According to PBE, LiFe6Ga4 (R-3m, rhombohedral) (biaxially strained by -4.5% in the (0001) plane) has an average DOS within approximately ±0.4 eV of the Fermi level of 0.520 states/eV per atom, a spin polarization near EF of -27.07 % and a largest atomic spin magnetic moment of 2.001 Bohr magnetons. At the PBE+D3(BJ) level, NbW3S4Se4 (Pm, monoclinic) (+0.75% uniaxial strain parallel to [010]) shows an average DOS within approximately ±0.4 eV of the Fermi level of 0.251 states/eV per atom, an energy difference ΔE with respect to the unstrained lattice of 0.606 meV per atom and a uniaxial stress (tension positive) of 1.441 GPa. At the PBE level, Ta2NbWCo12 (I4/mmm, tetragonal) ((001) biaxial strain, ε∥ = +1.6%, ε⊥ = 0) shows an average DOS within approximately ±0.4 eV of the Fermi level of 1.024 states/eV per atom. According to rSCAN, CoNi4Si10 (I4/m, tetragonal) has an average DOS within approximately ±0.4 eV of the Fermi level of 0.200 states/eV per atom. According to PBE, Hf3VCN3 (Amm2, orthorhombic) (ferromagnetic) has an average DOS within approximately ±0.4 eV of the Fermi level of 0.363 states/eV per atom, a spin polarization near EF of 9.85 % and a largest atomic spin magnetic moment of 0.941 Bohr magnetons. According to PBE, NiCu8Al3 (I-4m2) has an average DOS within approximately ±0.4 eV of the Fermi level of 0.352 states/eV per atom. At the r²SCAN level, ZrW5N6 (P-31m) (+0.5% uniaxial strain along [1-100]) shows an average DOS within approximately ±0.4 eV of the Fermi level of 0.421 states/eV per atom. At the r²SCAN level, Ti8CN3 (C222, orthorhombic) ((001) biaxial strain, ε∥ = +3.6%, ε⊥ = 0) shows an average DOS within approximately ±0.4 eV of the Fermi level of 0.508 states/eV per atom, an energy difference ΔE with respect to the unstrained lattice of 38.59 meV per atom and an average in-plane stress (σxx + σyy)/2 (tensile > 0) of 12.63 GPa. At the PBE level, orthorhombic dimolybdenum carbide shows an average DOS within approximately ±0.4 eV of the Fermi level of 0.561 states/eV per atom. According to r²SCAN, TaNb6N7 (R-3, rhombohedral) (P = 6 GPa) has an average DOS within approximately ±0.4 eV of the Fermi level of 0.392 states/eV per atom. At the PBEsol level, cobalt aluminide (CoAl) (R-3m, rhombohedral) (ferromagnetic) shows an average DOS within approximately ±0.4 eV of the Fermi level of 0.914 states/eV per atom, a spin polarization near EF of -28.21 % and a largest atomic spin magnetic moment of 0.639 Bohr magnetons. According to PBEsol, ReTcB4 (C2/m, monoclinic) (biaxially strained by -1.5% in the (001) plane) has an average DOS within approximately ±0.4 eV of the Fermi level of 0.210 states/eV per atom, an energy difference ΔE with respect to the unstrained lattice of 11.07 meV per atom and an average in-plane stress (σxx + σyy)/2 (tensile > 0) of -13.34 GPa. At the r²SCAN level, Ti2Ta3NbN6 (P-6m2, hexagonal) shows an average DOS within approximately ±0.4 eV of the Fermi level of 0.337 states/eV per atom. According to r²SCAN, HfOs2 (P63/mmc, hexagonal) has an average DOS within approximately ±0.4 eV of the Fermi level of 0.826 states/eV per atom. According to PBEsol, W3Mo5N8 (C2/m, monoclinic) (+2% [001] uniaxial strain, lateral dimensions fixed) has an average DOS within approximately ±0.4 eV of the Fermi level of 0.452 states/eV per atom, an energy difference ΔE with respect to the unstrained lattice of 7.285 meV per atom and a uniaxial stress (tension positive) of 11.69 GPa. According to LDA, Ti5Ge3 (P63/mcm, hexagonal) (biaxially strained by -1% in the (0001) plane) has an average DOS within approximately ±0.4 eV of the Fermi level of 0.734 states/eV per atom. At the r²SCAN level, Ti12In2TlSn (P-6m2) (remark: doubtful: the average over energy may be far from the value at the Fermi level itself, and can even change the other way) shows an average DOS within approximately ±0.4 eV of the Fermi level of 1.071 states/eV per atom. According to PBE+D3(BJ), HfWS2Se2 (P3m1, trigonal) (P = 1 GPa) has an average DOS within approximately ±0.4 eV of the Fermi level of 0.192 states/eV per atom. According to optB88-vdW, Sc5Ru3 (P63/mcm, hexagonal) has an average DOS within approximately ±0.4 eV of the Fermi level of 0.735 states/eV per atom. According to r²SCAN, CrTiWN3 (P3m1, trigonal) (remark: doubtful) has an average DOS within approximately ±0.4 eV of the Fermi level of 0.729 states/eV per atom. According to PBEsol, Fe5B2P (I4/mcm) (+3% biaxial strain in the (001) plane) has an average DOS within approximately ±0.4 eV of the Fermi level of 0.945 states/eV per atom, a spin polarization near EF of -40.70 %, a largest atomic spin magnetic moment of 1.946 Bohr magnetons and an average in-plane stress (σxx + σyy)/2 (tensile > 0) of 8.355 GPa. Experimentally, unstrained Fe5B2P (tetragonal, I4/mcm) has an ordered moment of 1.73 μB (for Fe, magnetization). According to LDA, W2MoN3 (R32) (R32 order with 67% unlike pairs) has an average DOS within approximately ±0.4 eV of the Fermi level of 0.517 states/eV per atom. According to PBEsol, Nb3WNi4Si4 (Pm) has an average DOS within approximately ±0.4 eV of the Fermi level of 0.567 states/eV per atom. According to LDA, Mo3VS2Te6 (Pmm2, orthorhombic) (biaxially strained by +1.5% in the (010) plane) has an average DOS within approximately ±0.4 eV of the Fermi level of 0.357 states/eV per atom, an energy difference ΔE with respect to the unstrained lattice of 4.986 meV per atom and an average in-plane stress (σxx + σyy)/2 (tensile > 0) of 2.375 GPa.